formula  symmetry  system  theory  remark  result  measured
ZrMnP  P-62m, No. 189  -  DFT (r2SCAN)  -  density 6.41 g/cm³; cohesive energy 5.17 eV/atom; states at Fermi level 0.492 per eV per atom  -
Dy5Tl4  P63/mcm, No. 193  -  DFT-PBE  4f levels left out  computed band gap 0.00 eV  -
RbTlS  P63/mmc  -  HSEsol  -  volume 29.0 Å³ per atom  -
Cr2TeO6  P42/mnm  -  hybrid DFT (HSE06)  -  computed band gap 3.46 eV  -
Lu2WO6  P-31c, No. 163  -  DFT (r2SCAN)  -  magnetic moment 0.00 μB per atom  -
Na10Mn13P12  P-4m2  -  DFT (r2SCAN)  the magnetic order is undecided  largest atomic moment 4.15 μB; magnetisation 0.09 T; lead of parallel spins over the best other order -509 meV per magnetic atom  -
BaCaF4  Pnma, No. 62  -  DFT (r2SCAN)  -  computed band gap 6.93 eV  -
Fe2CoB2  P4/mbm  -  DFT (r2SCAN)  -  density 7.37 g/cm³; cohesive energy 5.52 eV/atom; states at Fermi level 0.513 per eV per atom  -
PtIn  P213  -  DFT-PBE  -  bulk modulus 137 GPa  -
LaCdSi  P-6m2  -  DFT (r2SCAN)  -  formation energy -0.56 eV per atom  -
Sr2MnRu3Ge4  C2, No. 5  -  DFT-PBE  -  density 6.60 g/cm³; energy above competing phases 62 meV/atom; cohesive energy 4.61 eV/atom; states at Fermi level 0.69 per eV per atom  -
CuMn4Ge3O12  P1, No. 1  -  DFT (r2SCAN)  -  formation energy -1.79 eV per atom  -
LiGe2N3  Cmc21, No. 36  -  hybrid DFT (HSE06)  -  formation energy -0.37 eV per atom  -
LiSb3O8  P2, No. 3  -  hybrid DFT (HSE06)  -  magnetic moment 0.00 μB per atom  -
Sr2NiH2O2  I4/mmm, No. 139  -  r2SCAN linear response, Monte Carlo  -  Néel temperature by linear response 590 K  -
Ra2FeWO6  I4/mmm, No. 139  -  DFT (r2SCAN)  -  magnetic moment 0.00 μB per atom  -
Lu4Zr4O3  I4/mmm  no spin  DFT (r2SCAN)  -  formation energy -1.57 eV per atom  -
GdAcIr3Ga  R3m, No. 160  -  DFT (r2SCAN)  -  formation energy -0.72 eV per atom  -
MgHfN2  R-3m, No. 166  -  DFT (r2SCAN)  -  volume 11.2 Å³ per atom  -
Na2B4O7  P312, No. 149  -  DFT-PBE  -  density 2.64 g/cm³; energy above competing phases 34 meV/atom; cohesive energy 6.10 eV/atom  Na2B4O7 (amorphous): density 2.4 g/cm³
TlI-type TlBr  -  -  r2SCAN+rVV10  -  volume 32.7 Å³ per atom  TlBr (Pm-3m): volume 31.52 Å³/atom (diffraction)
Ra2YAuO6  Fm-3m  -  DFT (r2SCAN)  -  formation energy -2.25 eV per atom  -
Ag3NiCl8  P-3, No. 147  -  r2SCAN+U  -  density 3.81 g/cm³; energy above competing phases 27 meV/atom  -
Rb5NiO2  Immm, No. 71  -  DFT (r2SCAN)  -  volume 37.9 Å³ per atom  -